First-principles data

r²SCAN run on Na2H2Se in #15 finished: r2SCAN-calculated gap in the absence of spin-orbit effects = 3.83 eV
r²SCAN run on KNaWS4 (potassium sodium tungsten sulfide) in #11 finished: r2SCAN-calculated gap in the absence of spin-orbit effects = 1.99 eV
r²SCAN run on RbIF2 in #166 finished: r2SCAN-calculated gap in the absence of spin-orbit effects = 2.55 eV
r²SCAN run on C7H14N4O5S in P1 finished: r2SCAN-calculated gap in the absence of spin-orbit effects = 4.02 eV
r²SCAN run on Na4PdP2S8 in P-1 finished: r2SCAN-calculated gap in the absence of spin-orbit effects = 1.85 eV
r²SCAN run on NaLi2BP2O8 in #2 finished: r2SCAN-calculated gap in the absence of spin-orbit effects = 6.77 eV
r²SCAN run on LaBiV2O8 (lanthanum bismuth vanadium oxide) in #119 finished: r2SCAN-calculated gap in the absence of spin-orbit effects = 3.45 eV
r²SCAN run on BaGa2TeO6 in #15 finished: r2SCAN-calculated gap in the absence of spin-orbit effects = 3.52 eV
r²SCAN run on LaY5N6 in C2/m finished: r2SCAN-calculated gap in the absence of spin-orbit effects = 0.59 eV
r²SCAN run on Tl2BeBr4 in P21/m finished: r2SCAN-calculated gap in the absence of spin-orbit effects = 3.71 eV
r²SCAN run on Ca6Pb2NH in #225 finished: r2SCAN-calculated gap in the absence of spin-orbit effects = 0.79 eV
r²SCAN run on C17H14ClNO5 in #2 finished: r2SCAN-calculated gap in the absence of spin-orbit effects = 2.32 eV
r²SCAN run on CsReOF6 in #14 finished: r2SCAN-calculated gap in the absence of spin-orbit effects = 3.67 eV
r²SCAN run on barium disulfide in #140 finished: r2SCAN-calculated gap in the absence of spin-orbit effects = 1.78 eV [lab value: BaS2 (C2/c): band gap = 2.72 eV (nanostructure, diffuse reflectance)]
r²SCAN run on Ra2CaC6O6N6 in #148 finished: r2SCAN-calculated gap in the absence of spin-orbit effects = 5.12 eV
r²SCAN run on Rb2HgBr3Cl in #71 finished: r2SCAN-calculated gap in the absence of spin-orbit effects = 1.45 eV
r²SCAN run on MgZnO2 (magnesium zinc oxide) in #166 finished: r2SCAN-calculated gap in the absence of spin-orbit effects = 2.47 eV [lab value: Mg0.5Zn0.5O (alloy): band gap = 4.5 eV (film, metastable solid solution)]
r²SCAN run on C8H20Cl3NPd in Immm finished: r2SCAN-calculated gap in the absence of spin-orbit effects = 1.94 eV
r²SCAN run on KAlSi3O8 in P-1 finished: r2SCAN-calculated gap in the absence of spin-orbit effects = 5.69 eV
r²SCAN run on Sr3Hf2TiO9 (strontium hafnium titanium oxide) in #164 finished: r2SCAN-calculated gap in the absence of spin-orbit effects = 3.22 eV
r²SCAN run on scandium(III) sulfide in #164 finished: r2SCAN-calculated gap in the absence of spin-orbit effects = 1.92 eV [lab value: Sc2S3 (Fddd): band gap = 2.53 eV (powder, diffuse reflection spectroscopy)]
r²SCAN run on Sr2P2O7 in C2/m finished: r2SCAN-calculated gap in the absence of spin-orbit effects = 5.57 eV
r²SCAN run on Li5NIBr in #44 finished: r2SCAN-calculated gap in the absence of spin-orbit effects = 2.81 eV
r²SCAN run on Li2CaZrS4 (lithium calcium zirconium sulfide) in #10 finished: r2SCAN-calculated gap in the absence of spin-orbit effects = 1.31 eV
r²SCAN run on C15H11ClO2 in P21 finished: r2SCAN-calculated gap in the absence of spin-orbit effects = 4.11 eV
r²SCAN run on C10H12N6O2 in #14 finished: r2SCAN-calculated gap in the absence of spin-orbit effects = 3.61 eV
r²SCAN run on KTl2GaI4 in P2/m finished: r2SCAN-calculated gap in the absence of spin-orbit effects = 2.25 eV
r²SCAN run on Ba2CdWO6 (barium cadmium tungsten oxide) in #12 finished: r2SCAN-calculated gap in the absence of spin-orbit effects = 3.57 eV
r²SCAN run on lanthanum indate in #194 finished: r2SCAN-calculated gap in the absence of spin-orbit effects = 2.72 eV
r²SCAN run on CsSbBrF3 in P-1 finished: r2SCAN-calculated gap in the absence of spin-orbit effects = 4.31 eV
r²SCAN run on C9H9ClN2O2 in #2 finished: r2SCAN-calculated gap in the absence of spin-orbit effects = 2.62 eV
r²SCAN run on HgHfS2 (mercury hafnium sulfide) in #160 finished: r2SCAN-calculated gap in the absence of spin-orbit effects = 0.29 eV